| compound | space group | system | observed | method | result |
|---|---|---|---|---|---|
| sodium lanthanum titanium oxide NaLaTi₂O₆ | R3 | - | - | HSE | calculated E_g (direct) 3.907 eV; hole effective mass (harmonic mean over directions) 2.332 m_0 |
| strontium lanthanum indium oxide SrLaInO₄ | I4mm | - | - | GW (G₀W₀@r2SCAN) | calculated E_g (direct) 5.370 eV |
| La2Te2S | R-3m | +1.5% biaxial strain in the (0001) plane | - | rev-vdW-DF2 | calculated E_g (direct) 1.116 eV |
| K2ZrTiO6 | Cm | +0.8% uniaxial strain along [100] | - | OFR2 | calculated E_g (direct) 2.539 eV |
| aluminum lutetium scandium oxide Al₃LuSc₂O₉ | P3m1 | - | - | WC | calculated E_g (direct) 2.035 eV |
| ordered W₀.₂₅Mo₀.₇₅Se₂ | P6̄m2 | -3% biaxial strain in the (0001) plane, other dimensions held | - | HSE06+D3 | calculated E_g (direct) 2.219 eV; hole effective mass (harmonic mean over directions) 0.659 m_0; E(ε) − E(0) 30.31 meV atom⁻¹; avg. in-plane stress (+ = tension) -8.370 GPa |
| W2MoS4Te2 | Cm | +2% uniaxial strain along [010] | - | mTASK | calculated E_g (direct) 1.609 eV |
| ordered Cd₀.₁₂₅Zn₀.₈₇₅O | P3m1 | - | - | r²SCAN | calculated E_g (direct) 0.559 eV |
| Cu1 In1 S1 Se1 | C2/m | - | Cu1 In1 S1 Se1 (alloy, I-42d): band gap 1.2 eV | r²SCAN | calculated E_g (direct) 0.398 eV |
| S1 Se5 Si1 Sn2 | P3m1 | - | - | CAM-B3LYP | calculated E_g (direct) 3.973 eV |
| strontium lead hafnium oxide SrPbHf₂O₆ | Imm2 | -1.5% biaxial strain in the (100) plane | - | HSE | calculated E_g (direct) 4.808 eV; median optical excitation energy 9.051 eV; E(ε) − E(0) 7.306 meV atom⁻¹; avg. in-plane stress (+ = tension) -5.596 GPa |
| bismuth indium yttrium telluride BiIn₂YTe₆ | Cm | - | - | HSE12 | calculated E_g (direct) 1.452 eV |